4H-gallium monophosphide, temperature: 300 / Boltzmann equation in the hybrid HSE06 / Tr(κ_ph)/3 at 300 K at the HSE06 level 97.0 W m⁻¹ K⁻¹ / lattice thermal conductivity along the least conductive direction at 300 K (BTE, HSE06) 85.31 W m⁻¹ K⁻¹ / HSE06 Boltzmann-transport lattice thermal conductivity anisotropy (highest/lowest direction) at 300 K 1.21 / mean ratio of phonon linewidth to phonon frequency at 300 K from the Boltzmann equation with HSE06 force constants 0.50 % / coherence (tunnelling) conductivity normalised to total κ_L at 300 K (HSE06 + BTE) 0.00 % [measured: GaP (zincblende, F-43m): thermal conductivity 77 W/(m K) (298 K)]
wurtzite ZnS (P63mc), temperature: 300 / Boltzmann equation in the hybrid HSE06 / Tr(κ_ph)/3 at 300 K at the HSE06 level 35.8 W m⁻¹ K⁻¹ / lattice thermal conductivity along the least conductive direction at 300 K (BTE, HSE06) 35.35 W m⁻¹ K⁻¹ / HSE06 Boltzmann-transport lattice thermal conductivity anisotropy (highest/lowest direction) at 300 K 1.04 / mean ratio of phonon linewidth to phonon frequency at 300 K from the Boltzmann equation with HSE06 force constants 1.92 % / coherence (tunnelling) conductivity normalised to total κ_L at 300 K (HSE06 + BTE) 0.20 % [measured: ZnS (F-43m): thermal conductivity 27 W/(m K) (300 K)]
rutile SnO2 (P42/mnm), temperature: 300 / Boltzmann equation in the hybrid HSE06 / Tr(κ_ph)/3 at 300 K at the HSE06 level 46.8 W m⁻¹ K⁻¹ / lattice thermal conductivity along the least conductive direction at 300 K (BTE, HSE06) 39.72 W m⁻¹ K⁻¹ / HSE06 Boltzmann-transport lattice thermal conductivity anisotropy (highest/lowest direction) at 300 K 1.54 / mean ratio of phonon linewidth to phonon frequency at 300 K from the Boltzmann equation with HSE06 force constants 0.69 % / coherence (tunnelling) conductivity normalised to total κ_L at 300 K (HSE06 + BTE) 0.36 % [measured: thermal conductivity 0.302 W/(cm K) (ceramic, 310.5 K, 98 wt% SnO2, bulk density 6.56 g/cm3)]
Pt2GeP2S (Pc), temperature: 300 / Boltzmann equation in the hybrid HSE06 / Tr(κ_ph)/3 at 300 K at the HSE06 level 44.3 W m⁻¹ K⁻¹ / lattice thermal conductivity along the least conductive direction at 300 K (BTE, HSE06) 43.06 W m⁻¹ K⁻¹ / HSE06 Boltzmann-transport lattice thermal conductivity anisotropy (highest/lowest direction) at 300 K 1.08 / mean ratio of phonon linewidth to phonon frequency at 300 K from the Boltzmann equation with HSE06 force constants 0.17 % / coherence (tunnelling) conductivity normalised to total κ_L at 300 K (HSE06 + BTE) 0.12 %
magnesium aluminum tantalum oxide (Mg2AlTaO6) (R3, #146), temperature: 300 / Boltzmann equation in the hybrid HSE06 / Tr(κ_ph)/3 at 300 K at the HSE06 level 8.6 W m⁻¹ K⁻¹ / lattice thermal conductivity along the least conductive direction at 300 K (BTE, HSE06) 8.53 W m⁻¹ K⁻¹ / HSE06 Boltzmann-transport lattice thermal conductivity anisotropy (highest/lowest direction) at 300 K 1.02 / mean ratio of phonon linewidth to phonon frequency at 300 K from the Boltzmann equation with HSE06 force constants 1.49 % / coherence (tunnelling) conductivity normalised to total κ_L at 300 K (HSE06 + BTE) 4.42 %
palladium platinum sulfide (PdPtS2) (Pmna, #53), temperature: 300 / Boltzmann equation in the hybrid HSE06 / Tr(κ_ph)/3 at 300 K at the HSE06 level 51.5 W m⁻¹ K⁻¹ / lattice thermal conductivity along the least conductive direction at 300 K (BTE, HSE06) 48.73 W m⁻¹ K⁻¹ / HSE06 Boltzmann-transport lattice thermal conductivity anisotropy (highest/lowest direction) at 300 K 1.14 / mean ratio of phonon linewidth to phonon frequency at 300 K from the Boltzmann equation with HSE06 force constants 0.20 % / coherence (tunnelling) conductivity normalised to total κ_L at 300 K (HSE06 + BTE) 0.00 %
gallium molybdenum rhenium oxide (GaMo2ReO8) (Cm, #8), temperature: 300 / Boltzmann equation in the hybrid HSE06 / Tr(κ_ph)/3 at 300 K at the HSE06 level 14.3 W m⁻¹ K⁻¹ / lattice thermal conductivity along the least conductive direction at 300 K (BTE, HSE06) 7.65 W m⁻¹ K⁻¹ / HSE06 Boltzmann-transport lattice thermal conductivity anisotropy (highest/lowest direction) at 300 K 2.45 / mean ratio of phonon linewidth to phonon frequency at 300 K from the Boltzmann equation with HSE06 force constants 0.84 % / coherence (tunnelling) conductivity normalised to total κ_L at 300 K (HSE06 + BTE) 1.55 %
Br2O3Si2 (R3, #146), temperature: 300 / Boltzmann equation in the hybrid HSE06 / Tr(κ_ph)/3 at 300 K at the HSE06 level 0.98 W m⁻¹ K⁻¹ / lattice thermal conductivity along the least conductive direction at 300 K (BTE, HSE06) 0.83 W m⁻¹ K⁻¹ / HSE06 Boltzmann-transport lattice thermal conductivity anisotropy (highest/lowest direction) at 300 K 1.27 / mean ratio of phonon linewidth to phonon frequency at 300 K from the Boltzmann equation with HSE06 force constants 3.13 % / coherence (tunnelling) conductivity normalised to total κ_L at 300 K (HSE06 + BTE) 21.93 %